Q: What does r2SCAN meta-GGA give for CaHgO<sub>2</sub> (R-3m)?
A: The electronic permittivity by r2SCAN is 3.92.

Task: estimate the r2SCAN meta-GGA result for Ba<sub>2</sub>PBr (Fd-3m).
Answer: electronic permittivity by r2SCAN 5.21

Task: estimate the r2SCAN meta-GGA result for hexagonal lithium iodate.
Answer: electronic permittivity by r2SCAN 3.43
In experiments on it, the electronic permittivity is 3.06 (along c, measured optical dielectric tensor).

Q: What does r2SCAN meta-GGA give for LiH (Fm-3m)?
A: The electronic permittivity by r2SCAN is 3.89.
In experiments on it, the electronic permittivity is 3.61.

Task: estimate the r2SCAN meta-GGA result for witherite (BaCO3) (Pnma).
Answer: electronic permittivity by r2SCAN 2.69

Q: What does r2SCAN meta-GGA give for Hg<sub>3</sub>AsS<sub>4</sub>Br (P6<sub>3</sub>mc)?
A: The electronic permittivity by r2SCAN is 6.57.

Task: estimate the r2SCAN meta-GGA result for NaBaBi (P-62m).
Answer: electronic permittivity by r2SCAN 9.52

Task: estimate the r2SCAN meta-GGA result for Li<sub>3</sub>AlS<sub>3</sub> (C2).
Answer: electronic permittivity by r2SCAN 3.90

Q: What does r2SCAN meta-GGA give for K<sub>2</sub>LaClF<sub>4</sub> (P4/mmm)?
A: The electronic permittivity by r2SCAN is 2.31.

Q: What does r2SCAN meta-GGA give for Pb<sub>2</sub>BrCl<sub>3</sub> (Pmn2<sub>1</sub>)?
A: The electronic permittivity by r2SCAN is 5.06.

Q: What does r2SCAN meta-GGA give for barium diselenide (BaSe<sub>2</sub>) (P6<sub>3</sub>/mmc)?
A: The electronic permittivity by r2SCAN is 4.53.

Task: estimate the r2SCAN meta-GGA result for cesium nonachlorodibismuthate (Cs<sub>3</sub>Bi<sub>2</sub>Cl<sub>9</sub>) (P-3m1).
Answer: electronic permittivity by r2SCAN 3.31

Task: estimate the r2SCAN meta-GGA result for Hf(TeO<sub>3</sub>)F<sub>2</sub> (P-1).
Answer: electronic permittivity by r2SCAN 4.03

Q: What does r2SCAN meta-GGA give for Tl<sub>2</sub>SeCl<sub>4</sub> (P4/mmm)?
A: The electronic permittivity by r2SCAN is 4.00.

Q: What does r2SCAN meta-GGA give for In<sub>2</sub>TiBr<sub>6</sub> (I4/m)?
A: The electronic permittivity by r2SCAN is 6.18.

Q: What does r2SCAN meta-GGA give for lanthanum(III) selenide (La<sub>2</sub>Se<sub>3</sub>) (P-3m1)?
A: The electronic permittivity by r2SCAN is 7.01.

Q: What does r2SCAN meta-GGA give for Si<sub>3</sub>PH<sub>6</sub> (I2<sub>1</sub>3)?
A: The electronic permittivity by r2SCAN is 1.70.

Q: What does r2SCAN meta-GGA give for GaSe (C2/m)?
A: The electronic permittivity by r2SCAN is 7.00.
In experiments on GaSe (phase not stated), the electronic permittivity is 7.443 (high frequency).

Task: estimate the r2SCAN meta-GGA result for Au<sub>3</sub>AsSe<sub>3</sub> (R3c).
Answer: electronic permittivity by r2SCAN 10.51

Q: What does r2SCAN meta-GGA give for Tl<sub>4</sub>CaBr<sub>6</sub> (P4/mnc)?
A: The electronic permittivity by r2SCAN is 4.72.

Q: What does r2SCAN meta-GGA give for rocksalt sodium fluoride?
A: The electronic permittivity by r2SCAN is 1.82.
In the lab, it shows an electronic permittivity of 1.7 (table mostly at 300 K).

Task: estimate the r2SCAN meta-GGA result for NaBeAsO<sub>4</sub> (Pc).
Answer: electronic permittivity by r2SCAN 2.61

Task: estimate the r2SCAN meta-GGA result for palmierite-type strontium phosphate.
Answer: electronic permittivity by r2SCAN 2.98

Task: estimate the r2SCAN meta-GGA result for Li<sub>2</sub>LuScO<sub>4</sub> (P2/c).
Answer: electronic permittivity by r2SCAN 3.77